DFT results

Q: What does DFT-LDA give for a neutral germanium-site vacancy (VGe) in alpha-cristobalite GeO₂ (P4₁2₁2) (24 atoms per supercell)?
A: The calculated HOMO-LUMO gap is 1.199 eV.

Task: estimate the TPSS result for the (110) zinc-blende AlAs surface (F-43m) (4.0 Å slab).
Answer: surface formation energy 0.60 J m-2

Task: estimate the DFT (r2SCAN) result for hydrogen on the nitrogen site (HN) (next to 2 Mg and 4 Zr) in tetragonal MgZr₄N₅ (I4/m) (substitution level 1/15).
Answer: unit cell dimension a 7.198 Å, cell parameter along the c axis 4.556 Å, average of the 6 shortest interatomic distances from the doping site 2.388 Å and change in average atomic volume 0.394 %

Q: What does hybrid DFT (HSE06) give for lanthanum on the strontium site (LaSr) in orthorhombic SrHgSn (Cmc2₁) (substitution level 1/8)?
A: The DOS near E_F (about ±0.4 eV) is 0.291 states/eV per atom.

Task: estimate the DFT (PBEsol) result for the (001) monoclinic LaAu₆ surface (C2/c) (8.9 Å slab).
Answer: DOS near E_F (about ±0.2 eV) 0.281 states/eV per atom

Task: estimate the MACE-MPA-0 (machine-learned potential) result for rhombohedral MnFe₅Ni (R3m).
Answer: formation energy per atom 0.07 eV/atom

Q: What does r2SCAN+D3(BJ)+SOC give for BaRhPd2Ga4 (R-3m) (remark: doubtful: it includes the strain energy of another functional's geometry)?
A: The formation energy per atom is -0.64 eV/atom.

Task: estimate the DFT (r2SCAN) result for the (001) tetragonal Ta₂Pd surface (P4/nmm) (9.3 Å slab).
Answer: DOS near E_F (about ±0.2 eV) 1.074 states/eV per atom

Task: estimate the r2SCAN+D3(BJ) result for As substituting for Po (site 2 of 2) in Cs3PoSe (P-6) (1 in 6).
Answer: total spin moment per cell 1 Bohr magnetons and largest local spin magnetic moment μ_spin 0.769 Bohr magnetons

Task: estimate the DFT-LDA result for a nanosheet of monoclinic TaSn₂S₆ (C2/m) (1L nanosheet).
Answer: calculated band-gap energy 0.00 eV

Q: What does HSE12 give for the (11-20) trigonal Ta₂Nb₂CN₃ surface (P-3m1) (6.1 Å slab) (remark: doubtful: it includes the strain energy of another functional's geometry)?
A: The surface formation energy is 2.58 J m-2.

Task: estimate the DFT (PBEsol) result for the (11-20) surface of CdHgZnTe3 (P3m1) (6.7 Å film).
Answer: EA 3.87 eV

Task: estimate the DFT (PBEsol) result for tetragonal Ga₄NbVP₂O₁₆ (I-4).
Answer: formation energy per atom -2.22 eV/atom

Measurements on Cd0.6Mg0.4Te (alloy, F-43m) find a band gap of 2.35 eV (film, 5 K).
Task: estimate the DFT (r2SCAN) result for the (100) surface of Mg2Cd3Te5 (I-4m2) (6.9 Å film).
Answer: calculated minimum direct band gap 2.104 eV

Task: estimate the MACE-MPA-0 (machine-learned potential) result for the (100) tetragonal Ta₂Co surface (I4/mcm) (9.1 Å slab).
Answer: surface formation energy 2.77 J m-2

Task: estimate the TASK result for trigonal AgTlSnF₆ (P312).
Answer: calculated largest gap near E_F 4.353 eV and calculated HOMO-LUMO gap 4.353 eV